Relaxed structures from a DFT study of Rh on Nb's site in LiNbO3 (R3c)

They can include metastable forms and reference structures, such as a clean host or a free molecule. Learned potentials proposed many of the starting structures, and made any amorphous part.

A periodic cell (Li16Nb15O48Rh, charge -1, net moment 1 μB), relaxed in DD-RSH-CAM with forces of up to 0.13 eV/Å left:
80
Lattice="-5.1376 -8.8986 0 -10.2753 0 0 -5.1376 -2.9662 -9.2559" pbc="T T T"
Li -10.264 -11.852 -9.248
Nb -17.967 -10.369 -8.551
Nb -12.839 -10.38 -8.542
Nb -15.414 -5.927 -8.543
Nb -10.27 -5.929 -8.528
O -14.464 -10.617 -7.667
O -17.349 -8.851 -7.67
O -12.237 -8.864 -7.666
O -14.406 -7.223 -7.666
O -9.277 -7.23 -7.654
O -11.898 -6.158 -7.658
O -6.765 -6.17 -7.679
O -11.821 -2.766 -7.683
O -9.288 -10.599 -7.623
O -14.834 -4.42 -7.613
O -9.652 -4.422 -7.648
O -6.687 -2.755 -7.619
Li -15.41 -8.9 -6.967
Li -10.281 -8.96 -6.927
Li -12.881 -4.403 -6.938
Li -7.634 -4.439 -6.916
Rh -5.127 -2.943 -6.357
Nb -12.85 -7.409 -6.226
Nb -7.707 -7.421 -6.227
Nb -10.276 -2.962 -6.225
O -16.034 -10.338 -5.357
O -13.857 -8.712 -5.355
O -11.237 -7.65 -5.352
O -8.318 -5.908 -5.361
O -11.308 -4.244 -5.366
O -10.878 -10.353 -5.329
O -8.698 -8.713 -5.347
O -16.358 -7.637 -5.342
O -13.476 -5.908 -5.346
O -6.184 -4.244 -5.273
O -13.823 -3.206 -5.335
O -8.681 -3.177 -5.322
Li -18.018 -10.401 -4.712
Li -5.142 -5.878 -4.691
Li -7.67 -1.513 -4.686
Li -10.265 -5.924 -4.607
Nb -10.299 -8.97 -3.953
Nb -7.595 -4.437 -3.966
Nb -15.411 -8.895 -3.911
Nb -12.893 -4.408 -3.944
O -9.69 -7.419 -3.056
O -11.855 -5.711 -3.059
O -9.313 -4.722 -3.058
O -11.917 -9.143 -3.031
O -6.759 -9.124 -3.03
O -14.791 -7.393 -3.021
O -6.69 -5.765 -3.004
O -4.199 -4.687 -3.008
O -12.235 -2.92 -3.036
O -7.109 -2.933 -2.986
O -9.283 -1.294 -3.024
O -4.13 -1.303 -3.02
Li -7.747 -7.417 -2.364
Li -10.245 -3.018 -2.379
Li -12.808 -7.387 -2.348
Li -5.141 -2.969 -2.337
Nb -10.254 -5.909 -1.667
Nb -5.151 -5.936 -1.594
Nb -7.706 -1.472 -1.597
Nb -2.564 -1.487 -1.603
O -11.299 -7.2 -0.755
O -13.467 -8.861 -0.707
O -8.312 -8.873 -0.709
O -6.137 -7.238 -0.699
O -13.805 -6.16 -0.701
O -8.657 -6.185 -0.723
O -10.868 -4.405 -0.738
O -5.755 -4.418 -0.712
O -8.721 -2.757 -0.698
O -3.579 -2.773 -0.719
O -11.229 -1.702 -0.701
O -6.091 -1.707 -0.706
Li -10.283 -8.862 -0.043
Li -12.817 -4.453 -0.031
Li -7.72 -4.453 -0.034

A periodic cell (Li16Nb15O48Rh, charge -2), relaxed in DD-RSH-CAM with forces of up to 0.18 eV/Å left:
80
Lattice="-5.1376 -8.8986 0 -10.2753 0 0 -5.1376 -2.9662 -9.2559" pbc="T T T"
Li -5.139 -2.959 -9.218
Nb -17.968 -10.374 -8.554
Nb -12.856 -10.371 -8.554
Nb -15.406 -5.945 -8.553
Nb -10.273 -5.931 -8.523
O -14.487 -10.606 -7.672
O -17.35 -8.852 -7.668
O -12.235 -8.853 -7.675
O -14.404 -7.247 -7.668
O -6.768 -6.175 -7.682
O -11.9 -6.146 -7.654
O -11.823 -2.774 -7.675
O -9.285 -10.61 -7.648
O -9.285 -7.233 -7.649
O -14.823 -4.459 -7.633
O -9.645 -4.424 -7.65
O -6.724 -2.735 -7.644
Li -15.412 -8.903 -6.979
Li -10.296 -8.993 -6.916
Li -12.901 -4.396 -6.915
Li -7.609 -4.434 -6.927
Rh -5.138 -2.963 -6.4
Nb -12.85 -7.412 -6.225
Nb -7.705 -7.421 -6.228
Nb -10.271 -2.961 -6.225
O -11.236 -7.628 -5.351
O -8.324 -5.909 -5.361
O -11.269 -4.258 -5.36
O -16.04 -10.342 -5.35
O -10.863 -10.292 -5.285
O -13.852 -8.721 -5.349
O -8.682 -8.708 -5.34
O -16.353 -7.634 -5.342
O -13.479 -5.924 -5.342
O -6.202 -4.252 -5.277
O -13.763 -3.24 -5.277
O -8.672 -3.161 -5.33
Li -5.137 -5.87 -4.683
Li -7.654 -1.508 -4.692
Li -2.617 -1.51 -4.684
Li -10.273 -5.932 -4.594
Nb -10.324 -9.006 -3.976
Nb -7.586 -4.437 -3.978
Nb -12.911 -4.348 -3.978
Nb -15.412 -8.896 -3.909
O -9.689 -7.398 -3.062
O -11.838 -5.709 -3.058
O -9.305 -4.701 -3.064
O -11.929 -9.13 -3.007
O -6.756 -9.113 -3.025
O -14.785 -7.397 -3.02
O -6.686 -5.765 -3.005
O -4.196 -4.692 -3
O -12.213 -2.907 -3.005
O -7.098 -2.926 -2.991
O -9.29 -1.296 -3.02
O -4.124 -1.295 -2.996
Li -12.798 -7.364 -2.356
Li -7.772 -7.404 -2.357
Li -10.249 -3.029 -2.36
Li -5.136 -2.969 -2.348
Nb -10.279 -5.928 -1.718
Nb -5.147 -5.93 -1.598
Nb -7.703 -1.474 -1.6
Nb -2.565 -1.487 -1.596
O -11.309 -7.208 -0.753
O -13.473 -8.872 -0.702
O -8.323 -8.87 -0.709
O -6.137 -7.231 -0.708
O -13.802 -6.157 -0.701
O -8.664 -6.188 -0.742
O -10.866 -4.407 -0.747
O -5.757 -4.415 -0.71
O -8.717 -2.769 -0.707
O -3.577 -2.776 -0.71
O -11.229 -1.693 -0.697
O -6.091 -1.707 -0.701
Li -10.289 -8.851 -0.041
Li -12.798 -4.457 -0.039
Li -7.734 -4.478 -0.043

A periodic cell (Li16Nb15O48Rh, charge -3, net moment 1 μB), relaxed in DD-RSH-CAM with forces of up to 0.12 eV/Å left:
80
Lattice="-5.1376 -8.8986 0 -10.2753 0 0 -5.1376 -2.9662 -9.2559" pbc="T T T"
Li -5.094 -2.931 -9.129
Nb -17.921 -10.325 -8.582
Nb -12.853 -10.375 -8.548
Nb -15.408 -5.941 -8.544
Nb -10.271 -5.933 -8.526
O -9.271 -10.415 -7.85
O -14.491 -10.601 -7.67
O -17.295 -8.814 -7.686
O -12.24 -8.846 -7.671
O -14.401 -7.246 -7.663
O -9.27 -7.232 -7.663
O -6.761 -6.153 -7.666
O -11.893 -6.149 -7.652
O -14.773 -4.459 -7.686
O -9.647 -4.42 -7.657
O -11.823 -2.763 -7.66
O -6.747 -2.734 -7.662
Li -15.406 -8.891 -6.976
Li -10.296 -9.039 -6.919
Li -7.567 -4.42 -6.869
Li -12.933 -4.334 -6.908
Rh -5.117 -2.956 -6.391
Nb -12.841 -7.402 -6.221
Nb -7.733 -7.419 -6.215
Nb -10.275 -2.978 -6.226
O -13.852 -8.716 -5.35
O -8.681 -8.749 -5.36
O -11.261 -4.264 -5.357
O -16.032 -10.347 -5.343
O -10.89 -10.248 -5.27
O -16.37 -7.643 -5.329
O -11.237 -7.609 -5.343
O -8.421 -5.977 -5.336
O -13.487 -5.921 -5.342
O -6.318 -4.51 -5.25
O -13.692 -3.229 -5.264
O -8.664 -3.179 -5.341
Li -5.157 -5.914 -4.666
Li -12.889 -1.524 -4.691
Li -7.641 -1.519 -4.704
Li -10.299 -5.941 -4.548
Nb -10.328 -9.013 -3.97
Nb -7.587 -4.461 -3.953
Nb -12.925 -4.347 -3.966
Nb -15.416 -8.903 -3.917
O -9.683 -7.392 -3.059
O -11.848 -5.719 -3.068
O -9.366 -4.713 -3.062
O -11.929 -9.119 -2.997
O -6.757 -9.121 -3.023
O -14.803 -7.388 -3.041
O -4.24 -4.671 -3.032
O -12.212 -2.916 -2.979
O -7.072 -2.926 -3.017
O -9.286 -1.297 -3.025
O -4.126 -1.302 -2.997
O -6.738 -5.783 -2.92
Li -7.793 -7.401 -2.327
Li -12.781 -7.343 -2.348
Li -10.25 -3.057 -2.333
Li -5.139 -2.966 -2.334
Nb -10.264 -5.912 -1.738
Nb -5.14 -5.937 -1.592
Nb -7.711 -1.474 -1.601
Nb -2.552 -1.482 -1.593
O -11.301 -7.219 -0.789
O -13.749 -6.115 -0.799
O -13.463 -8.887 -0.715
O -8.326 -8.858 -0.725
O -6.113 -7.231 -0.69
O -8.665 -6.181 -0.746
O -10.867 -4.4 -0.746
O -5.744 -4.416 -0.697
O -8.71 -2.788 -0.731
O -3.573 -2.768 -0.708
O -11.227 -1.679 -0.69
O -6.087 -1.718 -0.706
Li -10.292 -8.841 -0.041
Li -7.738 -4.491 -0.035
Li -12.776 -4.445 -0.045

A periodic cell (Li16Nb15O48Rh, charge -4), relaxed in DD-RSH-CAM with forces of up to 0.12 eV/Å left:
80
Lattice="-5.1376 -8.8986 0 -10.2753 0 0 -5.1376 -2.9662 -9.2559" pbc="T T T"
Li -10.294 -11.828 -9.226
Nb -17.97 -10.363 -8.562
Nb -12.832 -10.427 -8.645
Nb -10.242 -5.994 -8.627
Nb -15.412 -5.936 -8.563
O -14.504 -10.603 -7.662
O -9.299 -10.595 -7.659
O -17.334 -8.86 -7.664
O -9.262 -7.259 -7.656
O -14.437 -7.24 -7.67
O -6.772 -6.167 -7.689
O -11.858 -2.776 -7.679
O -6.72 -2.769 -7.66
O -12.301 -8.871 -7.609
O -11.91 -6.15 -7.645
O -14.806 -4.456 -7.638
O -9.706 -4.44 -7.587
Li -10.338 -9.002 -6.95
Li -15.379 -8.926 -6.982
Li -7.646 -4.437 -6.958
Li -12.871 -4.415 -6.943
Rh -5.144 -2.961 -6.41
Nb -12.779 -7.401 -6.318
Nb -10.201 -2.975 -6.319
Nb -7.722 -7.42 -6.235
O -11.202 -7.627 -5.356
O -8.339 -5.91 -5.369
O -16.035 -10.324 -5.349
O -10.879 -10.287 -5.297
O -8.67 -8.724 -5.336
O -13.865 -8.638 -5.282
O -16.371 -7.609 -5.349
O -13.473 -5.894 -5.345
O -6.19 -4.273 -5.282
O -11.275 -4.173 -5.288
O -13.779 -3.209 -5.282
O -8.632 -3.16 -5.339
Li -12.803 -10.374 -4.731
Li -15.384 -5.899 -4.71
Li -12.842 -1.528 -4.707
Li -10.283 -5.896 -4.61
Nb -12.896 -4.397 -4.083
Nb -15.379 -8.957 -4.009
Nb -10.328 -9.001 -3.982
Nb -7.585 -4.425 -3.983
O -9.675 -7.403 -3.064
O -11.823 -5.736 -3.057
O -9.309 -4.691 -3.076
O -11.935 -9.119 -3.014
O -6.769 -9.123 -3.019
O -14.852 -7.42 -2.955
O -6.718 -5.763 -3.009
O -4.208 -4.692 -2.987
O -7.075 -2.929 -2.991
O -9.269 -1.325 -3.029
O -4.156 -1.293 -2.998
O -12.272 -2.935 -2.948
Li -12.824 -7.371 -2.389
Li -7.748 -7.428 -2.365
Li -10.287 -3.045 -2.404
Li -5.098 -2.993 -2.34
Nb -10.294 -5.931 -1.728
Nb -5.081 -5.94 -1.696
Nb -2.495 -1.478 -1.694
Nb -7.72 -1.474 -1.607
O -11.299 -7.224 -0.75
O -8.683 -6.16 -0.751
O -10.88 -4.407 -0.755
O -13.49 -8.877 -0.706
O -8.328 -8.844 -0.712
O -13.767 -6.162 -0.707
O -5.754 -4.393 -0.7
O -8.702 -2.786 -0.706
O -11.196 -1.694 -0.702
O -6.11 -1.68 -0.708
O -6.156 -7.151 -0.634
O -3.593 -2.697 -0.648
Li -10.254 -8.877 -0.058
Li -7.691 -4.506 -0.057
Li -12.81 -4.423 -0.077

A periodic cell (Li16Nb15O48Rh, charge +4), relaxed in DD-RSH-CAM with forces of up to 0.16 eV/Å left:
80
Lattice="-5.1376 -8.8986 0 -10.2753 0 0 -5.1376 -2.9662 -9.2559" pbc="T T T"
Li -7.735 -7.401 -9.236
Nb -17.756 -10.388 -8.682
Nb -12.87 -10.294 -8.58
Nb -10.282 -5.914 -8.597
Nb -15.351 -5.841 -8.457
O -14.444 -10.651 -7.676
O -17.404 -8.896 -7.657
O -12.232 -8.857 -7.661
O -9.223 -7.154 -7.703
O -11.877 -6.191 -7.668
O -9.714 -4.396 -7.673
O -6.649 -2.796 -7.652
O -14.377 -7.223 -7.613
O -6.724 -6.137 -7.65
O -14.743 -4.395 -7.564
O -11.88 -2.788 -7.605
O -9.358 -10.748 -7.348
Li -12.777 -4.487 -7.085
Li -10.313 -8.599 -7.018
Li -7.841 -4.497 -7.043
Li -15.415 -8.904 -6.87
Nb -7.676 -7.384 -6.267
Rh -5.309 -2.723 -6.338
Nb -12.955 -7.353 -6.244
Nb -10.283 -2.96 -6.239
O -11.238 -10.271 -5.534
O -15.969 -10.316 -5.38
O -8.798 -8.64 -5.445
O -11.214 -7.621 -5.35
O -8.236 -5.816 -5.378
O -5.805 -4.035 -5.411
O -8.657 -3.266 -5.359
O -13.875 -8.642 -5.305
O -16.39 -7.683 -5.336
O -13.438 -5.823 -5.337
O -11.387 -4.193 -5.321
Li -10.279 -5.87 -5.039
Li -17.866 -10.118 -4.789
O -3.843 -2.507 -4.797
Li -7.872 -1.538 -4.612
Li -15.309 -5.995 -4.493
Nb -10.366 -8.764 -4.053
Nb -15.43 -8.913 -3.901
Nb -7.819 -4.485 -3.859
Nb -12.76 -4.503 -3.796
O -4.287 -1.719 -3.702
O -11.874 -9.164 -3.06
O -6.837 -9.218 -3.085
O -6.688 -5.708 -3.07
O -7.141 -2.946 -3.087
O -9.63 -7.516 -2.978
O -14.844 -7.397 -3.01
O -9.397 -4.702 -2.973
O -4.16 -4.743 -3.022
O -9.275 -1.288 -3.022
O -11.841 -5.816 -2.934
O -12.163 -3.001 -2.919
Li -12.93 -7.507 -2.423
Li -7.692 -7.518 -2.35
Li -5.184 -3.088 -2.433
Li -10.222 -2.931 -2.267
Nb -10.252 -5.888 -1.575
Nb -5.136 -5.941 -1.573
Nb -7.691 -1.489 -1.606
Nb -2.437 -1.525 -1.558
O -8.27 -8.908 -0.751
O -3.589 -2.74 -0.78
O -6.069 -1.713 -0.757
O -13.452 -8.866 -0.703
O -6.145 -7.249 -0.7
O -8.629 -6.17 -0.699
O -10.861 -4.475 -0.657
O -5.753 -4.417 -0.737
O -8.716 -2.759 -0.699
O -11.149 -1.704 -0.66
O -11.216 -7.298 -0.645
O -13.833 -6.232 -0.621
Li -15.404 -8.895 -0.193
Li -7.679 -4.394 -0.003
Li -4.972 -0.089 -0.036

A periodic cell (Li16Nb15O48Rh, charge +4), relaxed in DD-RSH-CAM with forces of up to 0.15 eV/Å left:
80
Lattice="-5.1376 -8.8986 0 -10.2753 0 0 -5.1376 -2.9662 -9.2559" pbc="T T T"
Li -7.723 -7.379 -9.245
Nb -17.76 -10.343 -8.701
Nb -10.282 -5.911 -8.6
Nb -12.828 -10.385 -8.524
Nb -15.323 -5.831 -8.445
O -14.463 -10.659 -7.672
O -17.384 -8.854 -7.676
O -9.194 -7.131 -7.708
O -11.866 -6.223 -7.666
O -9.75 -4.384 -7.67
O -6.669 -2.871 -7.719
O -12.208 -8.941 -7.573
O -14.357 -7.213 -7.612
O -6.677 -6.106 -7.631
O -11.943 -2.744 -7.595
O -9.45 -10.484 -7.462
O -14.706 -4.35 -7.501
Li -10.265 -8.613 -7.06
Li -12.734 -4.488 -7.063
Li -7.865 -4.452 -7.083
Li -15.414 -8.919 -6.901
Rh -5.243 -2.879 -6.362
Nb -7.665 -7.379 -6.265
Nb -12.945 -7.382 -6.236
Nb -10.303 -2.939 -6.242
O -11.235 -10.363 -5.461
O -15.993 -10.293 -5.38
O -8.767 -8.655 -5.443
O -8.256 -5.823 -5.385
O -13.862 -8.667 -5.297
O -16.375 -7.66 -5.335
O -11.187 -7.604 -5.347
O -13.431 -5.863 -5.319
O -11.427 -4.183 -5.338
O -6.007 -4.145 -5.322
O -8.718 -3.255 -5.333
Li -10.289 -5.831 -5.021
O -3.838 -2.595 -4.901
Li -17.883 -10.148 -4.79
Li -7.888 -1.56 -4.561
Li -15.325 -6.001 -4.491
Nb -10.34 -8.728 -4.071
Nb -15.439 -8.912 -3.901
Nb -7.804 -4.492 -3.866
Nb -12.763 -4.514 -3.798
O -4.382 -1.8 -3.844
O -11.833 -9.17 -3.06
O -6.844 -9.226 -3.075
O -7.16 -2.952 -3.063
O -9.606 -7.507 -2.98
O -14.854 -7.396 -3.017
O -6.712 -5.72 -3.042
O -9.399 -4.71 -2.977
O -4.183 -4.736 -3.049
O -9.272 -1.273 -3.012
O -11.843 -5.798 -2.922
O -12.185 -2.986 -2.926
Li -12.912 -7.483 -2.427
Li -5.191 -3.088 -2.435
Li -7.691 -7.518 -2.3
Li -10.21 -2.946 -2.28
Nb -5.142 -5.936 -1.581
Nb -7.683 -1.467 -1.601
Nb -10.203 -5.865 -1.544
Nb -2.407 -1.531 -1.54
O -8.268 -8.907 -0.763
O -3.579 -2.736 -0.781
O -6.061 -1.704 -0.755
O -13.454 -8.845 -0.709
O -11.205 -7.283 -0.662
O -6.145 -7.236 -0.704
O -13.816 -6.202 -0.661
O -8.619 -6.169 -0.669
O -5.752 -4.409 -0.732
O -8.702 -2.73 -0.665
O -10.828 -4.44 -0.632
O -11.119 -1.7 -0.643
Li -15.416 -8.878 -0.226
Li -4.981 -0.077 -0.058
Li -7.661 -4.417 -0.004

A periodic cell (Li16Nb15O48Rh, charge +4, net moment 2 μB), relaxed in DD-RSH-CAM with forces of up to 0.32 eV/Å left:
80
Lattice="-5.1376 -8.8986 0 -10.2753 0 0 -5.1376 -2.9662 -9.2559" pbc="T T T"
Li -7.817 -7.458 -9.236
Li -10.258 -3.047 -9.238
Nb -12.963 -10.234 -8.664
Nb -18.02 -10.401 -8.558
Nb -15.443 -6.061 -8.606
Nb -10.269 -5.947 -8.574
O -9.487 -10.685 -7.805
O -14.461 -10.643 -7.655
O -14.379 -7.231 -7.66
O -9.226 -7.188 -7.654
O -11.88 -6.287 -7.669
O -14.634 -4.46 -7.699
O -6.779 -3.042 -7.727
O -17.462 -8.881 -7.641
O -6.699 -6.116 -7.599
O -9.786 -4.411 -7.641
O -11.936 -2.763 -7.609
O -12.169 -9.025 -7.544
Li -10.231 -8.789 -7.125
Li -12.687 -4.6 -7.087
Li -7.957 -4.566 -6.993
Li -15.43 -8.903 -6.886
Rh -5.208 -3.147 -6.766
Nb -12.822 -7.441 -6.196
Nb -7.689 -7.424 -6.218
Nb -10.32 -2.93 -6.222
O -6.013 -4.334 -5.54
O -8.293 -5.846 -5.361
O -8.701 -3.24 -5.357
O -16.037 -10.322 -5.342
O -13.859 -8.716 -5.343
O -8.731 -8.645 -5.277
O -16.357 -7.654 -5.34
O -11.194 -7.724 -5.304
O -13.386 -5.884 -5.331
O -11.436 -4.194 -5.336
O -4.067 -2.496 -5.226
O -5.153 -1.836 -5.203
Li -10.26 -5.91 -4.953
Li -15.338 -5.993 -4.603
Li -7.943 -1.52 -4.496
Li -7.567 -10.184 -4.438
Nb -15.394 -8.869 -3.916
Nb -7.838 -4.47 -3.865
Nb -10.174 -8.745 -3.779
Nb -12.738 -4.576 -3.797
O -11.828 -9.162 -3.087
O -6.716 -5.703 -3.065
O -4.196 -4.659 -3.136
O -7.097 -2.918 -3.132
O -6.716 -9.15 -3
O -14.806 -7.35 -3.04
O -9.397 -4.642 -2.957
O -12.258 -2.971 -3.029
O -9.242 -1.27 -3.044
O -4.07 -1.201 -2.951
O -9.558 -7.298 -2.879
O -11.83 -5.861 -2.909
Li -7.551 -7.434 -2.391
Li -5.129 -2.952 -2.364
Li -10.28 -2.857 -2.372
Li -12.929 -7.527 -2.324
Nb -5.153 -5.898 -1.627
Nb -7.674 -1.518 -1.625
Nb -10.328 -5.948 -1.532
Nb -2.563 -1.488 -1.545
O -13.395 -8.845 -0.802
O -6.197 -7.192 -0.766
O -8.288 -8.859 -0.656
O -13.83 -6.17 -0.721
O -10.958 -4.421 -0.665
O -5.75 -4.391 -0.743
O -8.704 -2.774 -0.728
O -3.557 -2.784 -0.68
O -11.185 -1.704 -0.702
O -6.071 -1.737 -0.725
O -11.253 -7.223 -0.616
O -8.655 -6.045 -0.598
Li -15.352 -8.851 -0.506
Li -7.653 -4.298 -0.021

A periodic cell (Li16Nb15O48Rh, charge +3, net moment 3 μB), relaxed in HSE06 with forces of up to 0.13 eV/Å left:
80
Lattice="-5.1376 -8.8986 0 -10.2753 0 0 -5.1376 -2.9662 -9.2559" pbc="T T T"
Li -7.758 -7.418 -9.229
Li -10.25 -3.024 -9.242
Nb -12.957 -10.2 -8.71
Nb -10.266 -5.949 -8.57
Nb -17.993 -10.397 -8.52
Nb -15.401 -5.932 -8.517
O -14.443 -10.64 -7.674
O -9.41 -10.638 -7.664
O -14.392 -7.231 -7.652
O -9.231 -7.216 -7.667
O -11.899 -6.233 -7.687
O -9.71 -4.411 -7.66
O -12.167 -8.963 -7.592
O -17.381 -8.865 -7.645
O -6.739 -6.122 -7.625
O -14.736 -4.385 -7.593
O -11.887 -2.787 -7.614
O -6.777 -2.949 -7.546
Li -10.216 -8.834 -7.02
Li -12.747 -4.574 -7.048
Li -7.902 -4.579 -6.998
Li -15.418 -8.891 -6.899
Rh -5.175 -2.991 -6.428
Nb -12.829 -7.435 -6.214
Nb -7.682 -7.428 -6.223
Nb -10.267 -2.953 -6.225
O -10.88 -10.525 -5.397
O -16.021 -10.339 -5.359
O -13.417 -5.89 -5.351
O -8.271 -5.844 -5.359
O -5.934 -4.289 -5.351
O -8.604 -3.218 -5.374
O -13.845 -8.731 -5.346
O -8.745 -8.692 -5.341
O -16.337 -7.652 -5.346
O -11.186 -7.678 -5.321
O -11.334 -4.246 -5.345
O -13.829 -3.023 -5.322
Li -10.253 -5.914 -4.778
Li -7.692 -10.267 -4.588
Li -15.323 -6.025 -4.602
Li -7.787 -1.516 -4.534
Nb -15.4 -8.906 -3.915
Nb -12.797 -4.49 -3.881
Nb -7.783 -4.463 -3.854
Nb -10.225 -8.792 -3.847
O -11.881 -9.118 -3.053
O -4.211 -4.666 -3.104
O -7.076 -2.92 -3.067
O -4.125 -1.307 -3.083
O -6.767 -9.153 -3.048
O -14.799 -7.368 -3.039
O -11.845 -5.805 -2.965
O -6.725 -5.75 -3.033
O -9.385 -4.635 -2.992
O -12.214 -2.964 -3.011
O -9.251 -1.307 -3.036
O -9.589 -7.342 -2.946
Li -7.626 -7.451 -2.413
Li -5.131 -2.954 -2.361
Li -12.909 -7.48 -2.316
Li -10.261 -2.893 -2.298
Nb -10.379 -5.897 -1.572
Nb -5.144 -5.922 -1.608
Nb -7.676 -1.48 -1.607
Nb -2.562 -1.483 -1.59
O -13.432 -8.829 -0.751
O -8.318 -8.846 -0.712
O -6.155 -7.252 -0.718
O -13.808 -6.16 -0.704
O -8.647 -6.038 -0.658
O -10.932 -4.392 -0.666
O -5.77 -4.404 -0.742
O -3.575 -2.789 -0.727
O -8.727 -2.744 -0.704
O -11.214 -1.664 -0.679
O -6.063 -1.706 -0.72
O -11.256 -7.226 -0.645
Li -15.322 -8.871 -0.295
Li -7.687 -4.293 -0.022

A periodic cell (Li16Nb15O48Rh, charge +2, net moment 4 μB), relaxed in HSE06 with forces of up to 0.14 eV/Å left:
80
Lattice="-5.1376 -8.8986 0 -10.2753 0 0 -5.1376 -2.9662 -9.2559" pbc="T T T"
Li -7.745 -7.416 -9.253
Nb -10.274 -5.936 -8.575
Nb -17.983 -10.385 -8.536
Nb -12.851 -10.38 -8.549
Nb -15.408 -5.925 -8.532
O -14.482 -10.626 -7.664
O -9.394 -10.609 -7.655
O -17.378 -8.859 -7.652
O -14.398 -7.222 -7.651
O -9.24 -7.21 -7.675
O -11.899 -6.215 -7.682
O -9.698 -4.402 -7.672
O -6.717 -2.867 -7.677
O -12.188 -8.929 -7.614
O -6.746 -6.113 -7.635
O -14.746 -4.372 -7.614
O -11.903 -2.792 -7.617
Li -7.828 -4.462 -7.069
Li -10.219 -8.82 -7.021
Li -12.768 -4.562 -7.033
Li -15.415 -8.9 -6.929
Rh -5.19 -2.966 -6.448
Nb -12.845 -7.434 -6.225
Nb -7.691 -7.407 -6.23
Nb -10.281 -2.947 -6.231
O -10.91 -10.516 -5.427
O -16.041 -10.338 -5.354
O -13.853 -8.731 -5.353
O -8.75 -8.688 -5.357
O -16.347 -7.641 -5.351
O -13.431 -5.889 -5.355
O -8.286 -5.844 -5.355
O -11.34 -4.254 -5.354
O -5.973 -4.268 -5.389
O -8.637 -3.212 -5.358
O -11.198 -7.682 -5.334
O -13.848 -3.034 -5.325
Li -10.273 -5.913 -4.714
Li -7.703 -10.284 -4.6
Li -15.338 -5.999 -4.609
Li -7.786 -1.518 -4.558
Nb -15.411 -8.898 -3.914
Nb -10.236 -8.803 -3.864
Nb -12.783 -4.514 -3.872
Nb -7.783 -4.454 -3.867
O -11.887 -9.118 -3.056
O -6.777 -9.135 -3.05
O -6.718 -5.739 -3.051
O -4.213 -4.665 -3.106
O -7.08 -2.916 -3.074
O -4.132 -1.312 -3.093
O -14.791 -7.364 -3.05
O -9.602 -7.352 -2.966
O -11.833 -5.8 -2.976
O -9.377 -4.647 -2.981
O -12.214 -2.957 -3.031
O -9.262 -1.306 -3.042
Li -5.138 -2.961 -2.366
Li -12.878 -7.45 -2.305
Li -7.649 -7.432 -2.303
Li -10.285 -2.914 -2.297
Nb -5.148 -5.921 -1.612
Nb -7.699 -1.473 -1.601
Nb -2.568 -1.492 -1.609
Nb -10.28 -5.922 -1.515
O -8.327 -8.867 -0.724
O -13.469 -8.842 -0.74
O -11.276 -7.246 -0.661
O -6.166 -7.229 -0.745
O -13.806 -6.155 -0.708
O -8.647 -6.122 -0.651
O -10.92 -4.405 -0.656
O -5.773 -4.399 -0.745
O -8.718 -2.764 -0.706
O -3.584 -2.795 -0.74
O -11.213 -1.704 -0.722
O -6.074 -1.694 -0.724
Li -15.417 -8.881 -0.129
Li -7.692 -4.404 -0.002
Li -5.114 -0.028 0

A periodic cell (Li16Nb15O48Rh, charge +2, net moment 2 μB), relaxed in DD-RSH-CAM with forces of up to 0.21 eV/Å left:
80
Lattice="-5.1376 -8.8986 0 -10.2753 0 0 -5.1376 -2.9662 -9.2559" pbc="T T T"
Nb -10.273 -5.938 -8.571
Nb -17.98 -10.379 -8.539
Nb -12.846 -10.391 -8.543
Nb -15.403 -5.924 -8.531
O -14.468 -10.644 -7.658
O -9.383 -10.61 -7.672
O -9.228 -7.188 -7.671
O -11.885 -6.236 -7.679
O -9.722 -4.406 -7.669
O -6.707 -2.854 -7.692
O -17.394 -8.861 -7.647
O -12.204 -8.94 -7.599
O -14.392 -7.206 -7.645
O -6.729 -6.121 -7.626
O -14.754 -4.378 -7.632
O -11.9 -2.772 -7.616
Li -12.762 -4.567 -7.051
Li -7.829 -4.458 -7.07
Li -10.215 -8.819 -7.024
Li -15.413 -8.901 -6.936
Rh -5.154 -2.959 -6.49
Nb -12.845 -7.436 -6.225
Nb -7.69 -7.402 -6.228
Nb -10.287 -2.949 -6.23
O -10.949 -10.512 -5.427
O -8.757 -8.66 -5.351
O -13.406 -5.893 -5.353
O -8.267 -5.844 -5.352
O -5.982 -4.253 -5.382
O -16.016 -10.342 -5.347
O -13.862 -8.707 -5.341
O -16.363 -7.657 -5.342
O -11.211 -7.698 -5.329
O -11.346 -4.237 -5.349
O -8.663 -3.238 -5.349
O -13.824 -3.034 -5.341
Li -10.269 -5.917 -4.72
Li -7.689 -10.271 -4.612
Li -15.332 -6.012 -4.611
Li -7.812 -1.517 -4.563
Nb -15.413 -8.899 -3.906
Nb -10.238 -8.789 -3.862
Nb -12.781 -4.513 -3.87
Nb -7.797 -4.456 -3.863
O -11.874 -9.135 -3.053
O -6.71 -5.717 -3.053
O -4.199 -4.678 -3.104
O -7.103 -2.925 -3.068
O -4.139 -1.301 -3.11
O -6.769 -9.146 -3.047
O -14.807 -7.375 -3.035
O -9.615 -7.35 -2.961
O -11.828 -5.783 -2.968
O -9.373 -4.659 -2.974
O -12.235 -2.96 -3.026
O -9.263 -1.289 -3.029
Li -5.141 -2.963 -2.373
Li -12.876 -7.452 -2.315
Li -7.648 -7.43 -2.32
Li -10.287 -2.916 -2.307
Nb -5.147 -5.921 -1.606
Nb -7.698 -1.476 -1.597
Nb -2.568 -1.493 -1.607
Nb -10.28 -5.921 -1.509
O -8.317 -8.873 -0.728
O -13.445 -8.846 -0.737
O -11.279 -7.232 -0.658
O -6.171 -7.206 -0.744
O -13.813 -6.161 -0.708
O -5.751 -4.403 -0.739
O -8.721 -2.751 -0.703
O -3.592 -2.773 -0.735
O -11.23 -1.724 -0.723
O -6.088 -1.711 -0.72
O -8.66 -6.141 -0.642
O -10.903 -4.411 -0.649
Li -15.417 -8.883 -0.152
Li -7.689 -4.41 -0.007
Li -2.603 -4.441 -0.002
Li -5.119 -0.031 -0.01
